Simulation summary

PBE+D3(BJ) gives tin molybdenum sulfide (SnMoS$_{4}$) [P$\bar{6}$m2] (+1.5% uniaxial strain along [0001]) an energy relative to the unstrained cell of 0.476 meV/atom and a uniaxial stress, positive in tension of 0.663 GPa. AM05 gives ordered BeZnS$_{0.5}$Te$_{1.5}$ [Cm] (+1% biaxial strain in the (001) plane) a volume of 23.3 Å³/atom. SevenNet-l3i5 (machine-learned potential) gives magnesium technetium oxide (MgTc$_{4}$O$_{8}$) [R$\bar{3}$m] an elastic constant C44 of 6.80 GPa, a Poisson's ratio (Hill average) of 0.427, a longitudinal speed of sound in a polycrystal of 4.153 km/s, a transverse speed of sound in a polycrystal of 1.479 km/s and an elastic Debye temperature of 220.1 K. rev-vdW-DF2 predicts that W$_{2}$SbP$_{2}$ [P6$_{3}$/mmc] has a volume of 16.8 Å³/atom. GW (G0W0 from PBE) gives ordered Hf$_{0.5}$Zr$_{0.5}$S$_{2}$ [P$\bar{3}$m1] (+3% biaxial strain in the (0001) plane) a computed band gap of 1.72 eV. mBJ predicts that ordered AlP$_{0.5}$As$_{0.5}$ [P3m1] (+2.4% shear strain between [1-100] and [0001]) has a hole mass (harmonic mean over directions) of 0.400 m_e. PBE gives manganese ruthenium palladium nitride (Mn$_{6}$RuPdN$_{2}$) [P4/mmm] (+1.5% biaxial strain in the (001) plane) (remark: doubtful) a volume of 11.9 Å³/atom. PBEsol predicts that ordered Sn$_{0.4}$Ge$_{0.6}$Te [C2/m] (+0.5% biaxial strain in the (001) plane) has an energy relative to the unstrained cell of 0.405 meV/atom and a mean in-plane stress, positive in tension of 0.519 GPa. PBEsol predicts that TiSiO4 [F-43m] has a longitudinal speed of sound in a polycrystal of 8.937 km/s, a transverse speed of sound in a polycrystal of 3.695 km/s and an elastic Debye temperature of 454.1 K. PET-OMat-S (machine-learned potential) predicts that the Ni-Ag-Co-Sn compound Ni$_{4}$AgCoSn$_{2}$ [R3m] has an elastic constant C11 of 214.3 GPa, an elastic constant C12 of 120.5 GPa, an elastic constant C13 of 96.14 GPa, an elastic constant C33 of 211.8 GPa and an elastic constant C44 of 14.56 GPa. MACE-MPA-0 (machine-learned potential) predicts that AlNa$_{2}$BC$_{2}$ [P$\bar{6}$m2] has an energy of formation of 0.36 eV/atom. PBEsol gives PtPdNi2Si4 [Pm] (+1.6% biaxial strain in the (001) plane) a lattice constant a of 5.442 Å, a lattice constant b of 3.491 Å, a lattice constant c of 5.712 Å, a density of 8.128 g/cm³, a mean distance to the nearest neighbour of 2.347 Å and a shortest distance from Ni to its first shell of neighbours of 2.341 Å. PBE predicts that iron cobalt nickel boride (FeCoNi$_{2}$B$_{2}$) [Fmm2] (remark: doubtful: it includes the strain energy of another functional's geometry) has an energy of formation of -0.21 eV/atom. PBEsol gives the Cu-Ni compound Cu$_{3}$Ni [Pm$\bar{3}$m] a density of states within about 0.2 eV of the Fermi level of 0.528 states/eV per atom and a mean Fermi velocity of 4.887 10⁵ m/s. MACE-MPA-0+D3(BJ) (machine-learned potential) predicts that wurtzite AlSb [P63mc] (+1.5% biaxial strain in the (0001) plane) has a volume of 29.5 Å³/atom. As measured, unstrained AlSb (F-43m) has a volume of 28.86 Å³/atom (diffraction). PBE predicts that rocksalt CrN (remark: not the ground state; doubtful) has a net moment of 1.34 μB/atom.